crystal; space group; case; method; remark; result; experimental value
YCr2Ga2C; P4/mmm; -; PBEsol; -; "N(E) within ~0.2 eV of EF 0.659 states/eV per atom; spin polarization P close to the Fermi level 2.77 %; shear modulus (VRH average) 105.0 GPa; Hill Young's modulus EH 257.9 GPa; single-crystal elastic constant C11 362.6 GPa; single-crystal elastic constant C12 69.20 GPa"; -
LiAgS; Cmme; -; r²SCAN-L; -; harmonic mean of the directional hole effective masses 0.536 mₑ; -
AgCuIn2Te4; I-4; 1 GPa; OFR2; -; volume per atom 30.7 Å³/atom; -
Pd2Cu2InSn; I4mm; -; vdW-DF-cx; -; N(E) within ~0.2 eV of EF 0.404 states/eV per atom; -
TiMoS4; R3m; uniaxial strain ε = -0.8% along [1-100]; LDA; -; volume per atom 16.9 Å³/atom; -
HfFe4Pd; F-43m; +4.5% shear, axes [110] and [001]; TM; -; magnetic moment 1.45 Bohr magnetons per atom; -
CrB-type CaSi; -; -; HSE06; -; "N(E) within ~0.2 eV of EF 0.329 states/eV per atom; average vF 4.217 10⁵ m/s"; -
Mg4CuGa; I422; -; optB86b-vdW; -; volume per atom 19.0 Å³/atom; -
Mg4Cd2TeSe5; P1; +2% uniaxial deformation along [001], cell otherwise fixed; HSE06; -; calculated minimum vertical band gap 2.553 eV; -
ZrGeO4; I41/amd; -; r2SCAN; -; volume per atom 11.8 Å³/atom; ZrGeO4 (I41/a): volume = 10.41 Å³/atom (diffraction)
Y2In2GaN5; R-3m; -2.25% biaxial strain in the (10-10) plane, other dimensions held; PBEsol; -; "energy difference ΔE with respect to the unstrained lattice 17.63 meV/atom; average in-plane stress (tensile positive) -10.54 GPa"; -
ordered Ga0.2Al0.8Sb; Cm; -; r2SCAN; -; calculated minimum vertical band gap 1.578 eV; Ga0.2Al0.8Sb (alloy, F-43m): band gap = 1.49 eV (300 K, cast ingot, p-type 8.6e17 to 2.8e18 cm-3, optical)
HgPb2Sn3Te6; C2/m; -; PET-OMat-S (machine-learned potential); without LO-TO splitting; highest Γ-point phonon frequency 109 cm⁻¹; -
MgCuVO4; Cmcm; -; r²SCAN+D3(BJ)-ATM; -; calculated bandgap 1.37 eV; -
La2TaNb3Co4; C222; -; PET-OMat-S (machine-learned potential); -; softest optical mode frequency at q = 0 (negative if unstable) 67.62 cm⁻¹; -
Ru3Pt; Pm-3m; -; HSEsol; -; volume per atom 13.4 Å³/atom; -
Ga2AlAsS3; Cm; -; PBEsol; -; bulk modulus 41 GPa; -
ZnZr3; Pmm2; -; r²SCAN+SOC; -; average vF 2.254 10⁵ m/s; -
Y3AgGa2; P4/mmm; -; r2SCAN; -; "calculated density 6.151 g/cm3; mean nearest-neighbour (NN) spacing 3.091 angstrom; a 3.537 angstrom; cell length c 11.09 angstrom; mean distance between the Y site and its first-shell neighbors 3.272 angstrom"; -
Cd4Cl3FAt4; I-42m; -; rVV10; -; softest optical mode frequency at q = 0 (negative if unstable) -91.42 cm⁻¹; -
CuInSiS4; I-4; (001) biaxial strain, ε = -0.5%; PBEsol; -; volume per atom 21.1 Å³/atom; -
Pt3Al; Fm-3m; keeping the Cu3Al lattice; PET-OMat-S (machine-learned potential); -; softest optical mode frequency at q = 0 (negative if unstable) 167.8 cm⁻¹; -
Pd3Au; I4/mmm; 2 GPa; SevenNet-0 (machine-learned potential); -; softest optical mode frequency at q = 0 (negative if unstable) 91.93 cm⁻¹; -
Ni2InSn; P-6m2; -; r2SCAN; -; "N(E) within ~0.4 eV of EF 0.485 states/eV per atom; frequency of the highest optical mode at Γ in the computed cell 237.1 cm⁻¹"; -
VN2S6; R3; (0001) biaxial strain, ε = +1.5%; PBEsol+DMFT; -; "long-time d-shell moment in the paramagnet (maximum over sites) 0.155 μ_B; highest instantaneous on-site magnetic moment of the d electrons 1.782 μ_B; ratio of the quasiparticle effective mass to the band mass 1.063"; -
AlPS3; C2/m; -; PET-OMAD-S+D3(BJ) (machine-learned potential); -; bulk modulus 30 GPa; -
YLuH4S4Cl2; Pm; -; r2SCAN; -; volume per atom 18.6 Å³/atom; -
In2AlGaP2Sb2; Cm; -1.6% biaxial strain in the (010) plane; HSE06; -; softest optical mode frequency at q = 0 (negative if unstable) 44.55 cm⁻¹; -
TiV2Ga3; Cmmm; uniaxial strain ε = -2.4% along [010]; r2SCAN; -; softest optical mode frequency at q = 0 (negative if unstable) 171.1 cm⁻¹; -
ordered CuGaSeTe0.5S0.5; C2; -; r²SCAN+D3(BJ); doubtful: it includes the strain energy of another functional's geometry; mixing energy relative to CuGaSeTe and CuGaSeS in the I212121 structure 3.723 meV/atom; -
Ag4Cu4BiSb3; P-43m; -; HISS; -; volume per atom 20.0 Å³/atom; -
Ga2AlPN2; Imm2; -; r2SCAN; -; formation enthalpy -0.60 eV atom⁻¹; -